First-principles data

## CuCrTe2 (R-3m)
SCAN results
density of states within about 0.4 eV of the Fermi energy: 0.146 states/eV per atom
spin polarization ratio near the Fermi energy: 91.82 %
highest spin moment of any atom: 3.276 Bohr magnetons

## Sr4CuAuBi2 (P4/mmm), superlattice with a 1 + 1 repeat
r²SCAN results
computed band gap: 0.2 eV

## TaMoRu2Si2 (Pmm2), 1 + 1 superlattice
RPA@r²SCAN results
formation enthalpy: -0.4 eV per atom

## Al3SbTe2 (I4/mmm)
PET-OMAD-S (machine-learned potential) results
bulk modulus K: 63 GPa

## Y3PAs2 (I4/mmm)
MN12-SX results
computed band gap: 0.0 eV

## rhombohedral Ni3C
r²SCAN results
remark: doubtful: the average over energy may be far from the value at the Fermi level itself, and can even change the other way
density of states within about 0.4 eV of the Fermi energy: 0.583 states/eV per atom

## B2 IrAl (Pm-3m)
RPA@r²SCAN results
formation enthalpy: -1.0 eV per atom
experimental value: formation enthalpy -185.5 kJ/mol (powder, direct synthesis calorimetry)

## CaMgSbH (P-6m2)
HSE06 results
formation enthalpy: -0.6 eV per atom

## Y2Cr2In (Cmmm)
r²SCAN results
V/N: 22 Å³/atom

## Sc3GeS2 (Immm)
r²SCAN results
formation enthalpy: -1.8 eV per atom

## Bi2TaNbO8 (P-1), 2 + 2 superlattice
PBEsol results
remark: doubtful
me*: 1.50 m_e

## AlAg (P-3m1), superlattice with a 4 + 4 repeat
PET-MAD-S 1.6 (machine-learned potential) results
V/N: 17 Å³/atom
experimental value: AlAg (R-3m): volume 17.18 Å³/atom (diffraction)